monoclinic AsBa₄Bi₃Cd₂ (Cm)
functional: DFT (PBEsol)
volume: 36.7 Å³ per atom

perovskite AlNTi₃
functional: r2SCAN meta-GGA
density of states within about 0.4 eV of the Fermi level: 0.958 states/eV per atom
highest zone-centre vibration of the computed cell: 638.6 cm⁻¹

Mg2Ge2P3Sb (C2)
functional: DFT (PBEsol)
volume: 23.9 Å³ per atom

rhombohedral AgSe₂Tl (R3̄m)
functional: DFT (PBEsol)
lowest optical phonon at the zone centre (negative if imaginary): 62.09 cm⁻¹

tetragonal AgAl₂CuTe₄ (I4̄2m)
functional: LAK
remark: doubtful: it includes the strain energy of another functional's geometry
energy of formation: -0.39 eV per atom

Ca2TaNO3 (Cmcm), on the lattice of Sr2TaNO3
functional: evGW0@PBEsol
calculated smallest direct gap: 2.068 eV

MgZrN2 (R-3m), at 10 GPa
functional: r2SCAN meta-GGA
lowest optical phonon at the zone centre (negative if imaginary): 190.1 cm⁻¹
mean lattice thermal conductivity at 300 K: 25.20 W/(m K)
lattice thermal conductivity across the c axis at 300 K: 28.45 W/(m K)
lattice thermal conductivity along the c axis at 300 K: 18.70 W/(m K)
mean lattice thermal conductivity at 300 K with a single isotope of each element: 26.58 W/(m K)

orthorhombic Bi₂O₇Sr₂ (Imma), under uniaxial strain of -1.6% in the [001] direction
functional: HSE06 hybrid DFT
longest distance from O to its first shell of neighbours: 2.132 Å
mean transverse strain: 0.396 %

chalcopyrite CuInSe2 (I-42d)
functional: MS2
remark: doubtful: it includes the strain energy of another functional's geometry
energy of formation: -0.39 eV per atom
experiment: formation enthalpy -200 kJ/mol

monoclinic Cd₃Hg₃S₄Se₂ (Cm)
functional: HSE06 hybrid DFT
lowest optical phonon at the zone centre (negative if imaginary): 28.25 cm⁻¹

cubic Cd₂Ir (Fm3̄m)
functional: N12
energy of formation: 0.39 eV per atom

trigonal AlB₂N₃ (P3m1), biaxial ε∥ = +1%, (112̄0) plane
functional: PBE0
calculated smallest direct gap: 6.322 eV

monoclinic CdHgMgSe₃ (Cm)
functional: r2SCAN meta-GGA
remark: without LO-TO splitting
top optical phonon: 277 cm⁻¹

trigonal Al₂GaNP₂ (P3m1), biaxial ε∥ = -1%, (0001) plane
functional: HSE06 hybrid DFT
energy relative to the unstrained cell: 2.946 meV/atom
mean in-plane stress, positive in tension: -2.628 GPa

trigonal magnesium telluromolybdate (P312)
functional: HSE06 hybrid DFT
volume: 11.9 Å³ per atom
experiment: MgMoTeO6 (P21212): volume 13.12 Å³/atom (296 K, diffraction)

tetragonal Ba₂IrNZn (P4/mmm)
functional: DFT-LDA
density of states within about 0.2 eV of the Fermi level: 0.456 states/eV per atom

trigonal C₄Si₂TiW (P3m1)
functional: r2SCAN meta-GGA
energy of formation: -0.05 eV per atom

Cr2Tl (I4/mmm)
functional: DFT (PBEsol)
lowest optical phonon at the zone centre (negative if imaginary): 125.3 cm⁻¹

rhombohedral As₂CaGa₂O₇ (R32)
functional: GW (G0W0@r²SCAN)
calculated band gap: 6.33 eV

tetragonal hafnium diantimonide (P4/nmm)
functional: PET-OMAD-S (machine-learned potential)
energy of formation: -0.41 eV per atom

ZrAlGa2 (P4/mmm)
functional: DFT (PBEsol)
elastic constant C13: 81.01 GPa
elastic constant C33: 175.5 GPa
elastic constant C44: 57.23 GPa
Poisson's ratio (Hill average): 0.312
longitudinal speed of sound in a polycrystal: 5.105 km/s
transverse speed of sound in a polycrystal: 2.668 km/s

trigonal As₂O₆Sr (P3̄1m)
functional: DFT (PBEsol)
volume: 12.6 Å³ per atom

cubic BaCdMoO₆Sr (F4̄3m)
functional: HSE06 hybrid DFT
energy of formation: -2.26 eV per atom

orthorhombic CuIrZr (Cmcm), pressurized to 5 GPa
functional: r2SCAN meta-GGA
volume: 15.9 Å³ per atom

orthorhombic CaCdMg₂O₄ (Cmmm), biaxial ε∥ = -3%, (001) plane
functional: vdW-DF2
calculated band gap: 2.17 eV

monoclinic Cd₂Se₃Zn (Cm)
functional: r2SCAN meta-GGA
volume: 26.7 Å³ per atom

orthorhombic AlGa₄In₂P₇ (Imm2), under uniaxial strain of +1% in the [100] direction
functional: HISS
calculated smallest direct gap: 2.245 eV

orthorhombic BCZr₂ (Amm2)
functional: r2SCAN meta-GGA
remark: without LO-TO splitting
top optical phonon: 551 cm⁻¹

cubic Au₅Y (F4̄3m)
functional: BLYP
energy of formation: -0.48 eV per atom

chalcopyrite silver aluminium selenide
functional: r2SCAN meta-GGA
calculated band gap: 1.78 eV
experiment: band gap 2.55 eV

Zr3Nb3Ir2 (R32)
functional: OFR2
density of states within about 0.2 eV of the Fermi level: 0.803 states/eV per atom

Cu2HgSiSSe3 (Cm)
functional: HSE06 hybrid DFT
volume: 21.9 Å³ per atom